Computed values

According to vdW-DF3-opt2, Bi(IO3)2Cl (C2) has an atomic volume of 19.5 Å³ per atom.
According to BEEF-vdW, DyScGa6 (Fm-3m) has an atomic volume of 18.8 Å³ per atom.
As measured, Rb2SbCl6 (Fm-3m) has a volume of 28.96 Å³/atom (293 K, diffraction). According to HSE06, Rb2SbCl6 (P4/mmm) has an atomic volume of 32.3 Å³ per atom.
According to PBE, BaSrAgSi (Pmmn) has an atomic volume of 32.9 Å³ per atom.
Experimentally, CoGa3 (P42/mnm) has a volume of 15.60 Å³/atom (diffraction). At the r2SCAN level, CoGa3 (Cmcm) shows an atomic volume of 14.2 Å³ per atom.
At the r2SCAN level, RbAlP2O6Cl2 (P-3m1) shows an atomic volume of 18.2 Å³ per atom.
In experiments on LiCN (Pnma), the volume is 17.69 Å³/atom (diffraction). At the r2SCAN+rVV10 level, LiCN (Pnma) shows an atomic volume of 15.5 Å³ per atom.
According to r2SCAN, Ca3Si4 (Immm) has an atomic volume of 22.3 Å³ per atom.
According to r2SCAN, SrNdGaO4 (I4mm) has an atomic volume of 13.0 Å³ per atom.
According to r2SCAN+rVV10, AsTe3 (C2/m) (no spin) has an atomic volume of 29.7 Å³ per atom.
Experimentally, Ba3W2O9 (R-3c) has a volume of 14.77 Å³/atom (diffraction). According to r2SCAN, Ba3W2O9 (P63/mmc) has an atomic volume of 14.8 Å³ per atom.
At the r2SCAN level, CaNiSi2 (Cmcm) shows an atomic volume of 16.7 Å³ per atom.